Calculated properties

With hybrid DFT (HSE06), we obtain for NiCu₂ in I4/mmm (ε_[110] = -2.4%, uniaxial) (remark: without LO-TO splitting) a highest zone-center phonon frequency of 244 cm-1.
When ScVO4 (I41/a) is measured, the highest zone-centre phonon is 826.1 cm⁻¹ (powder, Raman). With PET-OMat-S (machine-learned potential), we obtain for scandium orthovanadate in P2/c (remark: without LO-TO splitting) a highest zone-center phonon frequency of 798 cm-1.
Calculations on Nb2IrCo3 in R-3m with DFT (r2SCAN) yield a density of 11.54 g/cm³, a mean distance to the nearest neighbour of 2.528 Å, a lattice constant a of 4.759 Å, a lattice constant c of 12.20 Å and a mean distance from the Nb site to its 16 nearest neighbours of 2.867 Å.
With SevenNet-0 (machine-learned potential), we obtain for BaCaCdSb2 in Cmc21 a lowest optical phonon at the zone centre (negative if imaginary) of 34.33 cm⁻¹.
With PET-OMat-S (machine-learned potential), we obtain for NbVAg₈ in Cmmm (remark: without LO-TO splitting) a highest zone-center phonon frequency of 190 cm-1.
With DFT (PBEsol), we obtain for MgCd₂ZnTe₄ in Pmm2 a transverse speed of sound in a polycrystal of 1.688 km/s and an elastic Debye temperature of 177.2 K.
Calculations on Rb₂CdZrO₄ in I4̄ with DFT (r2SCAN) yield a formation energy of -2.24 eV/atom.
When unstrained TiCo2 (Fd-3m) is measured, the volume is 12.55 Å³/atom (diffraction). With DFT (PBEsol), we obtain for C15 TiCo2 in Fd-3m (+3% biaxial strain in the (110) plane) a volume of 12.2 Å³/atom.
In the lab, AuZn3 (Pm-3n) shows a formation enthalpy of -93.8 kJ/mol (298 K). Calculations on AuZn₃ in P6₃/mmc with DFT (PBEsol) yield a formation energy of -0.17 eV/atom.
With MS-B86bl, we obtain for NbMn₄In in F4̄3m (remark: doubtful) a volume of 13.4 Å³/atom.
Calculations on Mg3HgS2Te2 in P3m1 with PET-OMat-S (machine-learned potential) yield a lowest optical phonon at the zone centre (negative if imaginary) of 23.49 cm⁻¹.
With sX-LDA, we obtain for InAl4SbAs4 in Imm2 (+0.5% biaxial strain in the (001) plane) a calculated smallest direct gap of 1.238 eV.
With DFT (r2SCAN), we obtain for Ti2VGeSi5 in C2 a formation energy of -0.45 eV/atom.
With DFT (r2SCAN), we obtain for Ag₂ScGaSSe₃ in P1 a density of 4.915 g/cm³, a mean distance to the nearest neighbour of 2.418 Å, a lattice constant a of 5.929 Å, a lattice constant b of 5.934 Å, a lattice constant c of 7.115 Å and a mean distance from the Sc site to its 4 nearest neighbours of 2.545 Å.
When unstrained Ni3Al (Cu3Au type, Pm-3m) is measured, the band gap is 0 eV (a metal, no gap). With hybrid DFT (HSE06), we obtain for L12 trinickel aluminide ((001) biaxial strain, ε = -0.8%) a calculated band gap of 0.00 eV.
With DFT (r2SCAN), we obtain for LaRu₂RhB₂ in Cmmm a density of 9.509 g/cm³, a mean distance to the nearest neighbour of 2.335 Å, a lattice constant a of 5.637 Å, a lattice constant b of 9.582 Å, a lattice constant c of 3.010 Å and a mean distance from the La site to its 20 nearest neighbours of 3.172 Å.
Calculations on LaCo₂Ga₂B in P4/mmm with hybrid DFT (HSE06) yield a calculated band gap of 0.00 eV.
With DFT (PBEsol), we obtain for Rb₄GaI₅ in I4 a mean electron effective mass of 0.61 m_e.
With DFT (PBEsol), we obtain for BaCdO2 in R-3m an elastic Debye temperature of 200.4 K.
Calculations on Pb₃MgSe₂Te₂ in R3m ((101̄0) biaxial strain, ε = +2%) with DSH+SOC yield a calculated smallest direct gap of 0.662 eV.
With DFT (PBEsol), we obtain for NaBrCl2 in P63/mmc a mean electron effective mass of 0.65 m_e.
Calculations on InAlSe₂Te in Cm ((001) biaxial strain, ε = +0.8%) with r2SCAN+rVV10 yield a calculated band gap of 0.00 eV.
Calculations on V₅WC₃ in P3m1 with DFT (PBEsol) (remark: without LO-TO splitting) yield a highest zone-center phonon frequency of 714 cm-1.
With DFT (PBEsol), we obtain for SrScAlTeSe₃ in Aem2 a bulk modulus of 31 GPa.